Within r²SCAN+rVV10, NbSiSe in P4/nmm is found to have an E_f of -0.77 eV/atom.
Within r²SCAN+rVV10, TiMnNi2Be4 in I4/mmm is found to have a net magnetization of 0.13 μB per atom.
potassium niobium selenide (K₃NbSe₄) in I-43m was studied in DFT (PBE), where its ρ_calc equals 3.24 g/cm3 and its cohesive energy per atom equals 3.62 eV/atom.
Within DFT (r2SCAN), LiPt₃ intermetallic in P6₃/mmc is found to have a net magnetization of 0.00 μB per atom.
lanthanum molybdenum carbide (LaMo₄C₄) in I4/m was studied in DFT (r2SCAN), where its rigidity modulus equals 98 GPa and its Young's modulus (Y) equals 253 GPa.
KSbS₂ in C2/c was studied in DD-RSH-CAM with spin-orbit coupling, where its calculated minimum direct energy gap less the fundamental gap with the dielectric-dependent range-separated hybrid DD-RSH-CAM equals 0.00 eV.
Within PBE linear response, mean field, Ba6Fe3Ge5Te5 in R-3m (transition: Curie) is found to have a mean-field Curie temperature from linear-response theory of 1097 K.
Within DFT (r2SCAN), sodium cobalt titanium oxide (Na₂CoTiO₄) in Pc is found to have an E_f of -2.25 eV/atom.
RbEuO2 in R-3m was studied in r²SCAN+rVV10 (remark: the magnetic order is undecided), where its net magnetization equals 1.50 μB per atom.
cadmium nickel oxide (CdNi₄O₈) in R-3m was studied in r²SCAN+U, where its calculated VBM–CBM gap equals 0.26 eV.
Within r²SCAN+U+rVV10, copper manganese chloride (CuMn₂Cl₆) in C2/m is found to have a ρ_calc of 3.44 g/cm3, an energy relative to competing phases of 55 meV per atom and a DOS at the Fermi level of 0.08 per eV per atom.
Within DFT (PBE), lanthanum iridium silicide (La₂Ir₃Si₂) in Cmcm is found to have an atomic volume of 20.3 A^3/atom.
rubidium oxide (Rb₂O) in P2₁/c was studied in DFT (r2SCAN), where its E_f equals -1.03 eV/atom. In the lab, Rb2O (Fm-3m) shows a formation enthalpy of -339 kJ/mol, or -1.17 eV/atom (298 K).
Ba₂SrBN₃ in P4/mmm was studied in hybrid DFT (HSE06), where its calculated VBM–CBM gap equals 1.77 eV.
barium magnesium molybdenum oxide (Ba₂MgMoO₆) in P-3m1 was studied in DFT (r2SCAN), where its net magnetization equals 0.00 μB per atom.
Within r²SCAN+D4, SbF₃ in R-3 is found to have a net magnetization of 0.00 μB per atom.
Within DFT (r2SCAN), Ba₂Zn₃In intermetallic in Cm is found to have a calculated VBM–CBM gap of 0.00 eV.
Within DFT (r2SCAN), Sr₂(CN₂)Cl₂ in C2/m is found to have an atomic volume of 21.2 A^3/atom. In experiments on it, the volume is 20.98 Å³/atom (diffraction).
Within DFT (r2SCAN), Pt3VO8 in P-3m1 (remark: the magnetic order is undecided) is found to have a net magnetization of 0.08 μB per atom.
magnesium titanium hydride (Mg₃TiH₈) in Pm-3m was studied in hybrid DFT (HSE06), where its calculated min. direct gap equals 0.14 eV.
Within hybrid DFT (HSE06), calcium cadmium sulfide (CaCdS₂) in R-3m is found to have a calculated min. direct gap of 3.65 eV.
chromium tungsten chloride (CrWCl₆) in P2/m (gap: own, wavelength: 589, thickness: 500) was studied in r²SCAN+U with independent particles and r²SCAN+U's gap, at long wavelengths, where its long-wavelength refractive index (IPA) equals 1.77 and its independent-particle birefringence Δn in the long-wavelength limit equals 0.183.
BaTc4Sb12 in Im-3 was studied in DFT (r2SCAN), where its atomic volume equals 25.3 A^3/atom.
Within DFT (r2SCAN), calcium cobalt nickel silicide (Ca₂CoNiSi₆) in Amm2 (remark: the magnetic order is undecided) is found to have a maximum atomic magnetic moment μ_max of 0.29 μ_B, a μ_0M_s of 0.00 T, an absolute DOS spin polarization at E_F of 0.0 % and an energy of the lowest non-ferromagnetic order relative to the ferromagnetic state of -2 meV per magnetic atom.
GeAs4Te7 in P-3m1 was studied in optB86b-vdW, where its E_f equals -0.02 eV/atom.
Within DFT (r2SCAN), barium manganese copper arsenide (BaMnCuAs₂) in P4₂/mmc is found to have a maximum atomic magnetic moment μ_max of 3.83 μ_B, a μ_0M_s of 0.42 T, an absolute DOS spin polarization at E_F of 100 % and an energy of the lowest non-ferromagnetic order relative to the ferromagnetic state of 63 meV per magnetic atom.
Within DFT (r2SCAN), niobium cobalt boride (NbCoB) in Pnma (remark: the magnetic order is undecided) is found to have a net magnetization of 0.12 μB per atom.
rubidium indium tin selenide (RbInSn₂Se₆) in P1 was studied in hybrid DFT (HSE06), where its calculated VBM–CBM gap equals 2.16 eV.
lanthanum nitride (LaN) in Cmcm was studied in DFT (PBE), where its net magnetization equals 0.00 μB per atom.
lithium nickel phosphide (Li₂Ni₁₂P₇) in P-6 was studied in DFT (r2SCAN), where its ρ_calc equals 6.39 g/cm3, its energy relative to competing phases equals -16 meV per atom, its cohesive energy per atom equals 4.55 eV/atom and its DOS at the Fermi level equals 0.52 per eV per atom.
sodium nickel oxide (Na₁₃Ni₇O₂₀) in P1 was studied in r²SCAN+U, where its net magnetization equals 0.00 μB per atom.
Within hybrid DFT (HSE06), ordered Mg₂.₅Zn₀.₅As₂ in C2 is found to have a calculated VBM–CBM gap of 1.08 eV.